formula  symmetry  system  theory  remark  result  measured
In4AsSb3  P-4m2  at 3 GPa  PBE+D3(BJ)  without LO-TO splitting  highest-frequency Γ mode without LO–TO splitting 214 cm⁻¹  -
ZrGeO4  P-4m2  -  GGA-PBEsol  -  electron effective mass 0.26 m₀  -
ordered Cd0.5Zn0.5O  R3m, rhombohedral  -  GGA-PBEsol  -  a-axis lattice constant 3.366 Å; length of lattice vector c 17.02 Å; mass density 6.258 g/cm³; mean nearest-neighbour distance 2.018 Å; shortest O–neighbor distance in the first coordination shell 1.937 Å; longest O bond length in the first coordination shell 2.192 Å  -
YSc6GaN8  C2/m, monoclinic  -  PET-OMat-S (machine-learned potential)  -  lowest q = 0 optical phonon frequency ν_opt (minus sign if imaginary) -78.61 cm⁻¹  -
rock-salt CdS  Fm-3m, cubic  -  PBE+D3  -  polycrystalline shear modulus in the Voigt-Reuss-Hill approximation 39.26 GPa; Hill-averaged Young's modulus 101.4 GPa; single-crystal elastic constant C11 138.8 GPa; single-crystal elastic constant C12 51.92 GPa; single-crystal elastic constant C44 36.69 GPa  CdS (hexagonal, P63mc): shear modulus = 15 GPa (polycrystal, 293 K), Young's modulus = 42 GPa (polycrystal, 293 K)
ordered Sn0.5Si4.5C  Cm, monoclinic  under uniaxial strain of -1% in the [010] direction  PET-OMat-S (machine-learned potential)  -  strain energy per atom 0.696 meV/atom; uniaxial stress (tension positive) -1.289 GPa  -
VSi4C5  R3m, rhombohedral  -  PET-OMat-S (machine-learned potential)  -  cell volume per atom 10.7 A^3/atom  -
Zr2FePt3  R-3m  -  optB86b-vdW  doubtful  average DOS within approximately ±0.2 eV of the Fermi level 1.319 states/eV per atom  -
TiSe2  -  atomically thin sheet  GGA-PBEsol  without LO-TO splitting  highest-frequency Γ mode without LO–TO splitting 309 cm⁻¹  -
In2AlSb2As  Imm2  -  GGA-PBEsol  -  cell volume per atom 30.4 A^3/atom  -
A15 V3Si  Pm-3n  -3% biaxial strain in the (111) plane  r²SCAN  -  calculated band gap E_g 0.00 eV  unstrained V3Si (Pm-3n): band gap = 0 eV (a metal, no gap)
NbNiV2Si4  Pmm2, orthorhombic  -  GGA-PBEsol  -  calculated band gap E_g 0.00 eV  -
ordered Al0.75In0.25N  I4/mmm, tetragonal  under uniaxial strain of +2.4% in the [001] direction  r²SCAN  -  strain energy per atom 5.048 meV/atom; uniaxial stress (tension positive) 6.998 GPa  -
Fe3Si  P63/mmc  -  MACE-MPA-0 (machine-learned potential)  -  enthalpy of formation -0.25 eV per atom  Fe3Si (Fm-3m): formation enthalpy = -93.8 kJ/mol (298 K)
YScAlN3  Imm2, orthorhombic  12 GPa  BLYP  -  calculated band gap E_g 0.65 eV  -
HfWO4  Pc, monoclinic  -  GGA-PBE  -  enthalpy of formation -2.52 eV per atom  -
Ba3SnTi2O9  Cmmm, orthorhombic  -  r²SCAN  -  calculated band gap E_g 2.73 eV  -
Zr2CN  R-3m  -  GGA-PBEsol  -  mass density 7.040 g/cm³; mean nearest-neighbour distance 2.305 Å  -
HfNb4VN6  P3m1, trigonal  -  r²SCAN  -  calculated band gap E_g 0.00 eV  -
A-type Eu2O3  P-3m1, trigonal  with the lattice vectors of Pr2O3  r²SCAN  -  magnetic moment 2.40 μ_B/atom  -
HfTaNb2N4  C2/m, monoclinic  under uniaxial strain of -1% in the [100] direction  PET-OMat-S (machine-learned potential)  -  strain energy per atom 0.778 meV/atom; uniaxial stress (tension positive) -2.224 GPa  -
rock-salt RbI  Fm-3m  -  PET-OMat-S (machine-learned potential)  -  cell volume per atom 52.6 A^3/atom  volume = 49.21 Å³/atom (diffraction)
ordered W0.5Mo0.5Te2  -  atomically thin sheet, in-plane ε_xx = ε_yy = +2%  LDA  -  hole effective mass (harmonic mean over directions) 0.491 m₀  -
HfZr  P-6m2  -  GGA-PBEsol  -  average DOS within approximately ±0.2 eV of the Fermi level 0.906 states/eV per atom; mean carrier speed at the Fermi energy 3.046 10⁵ m/s  -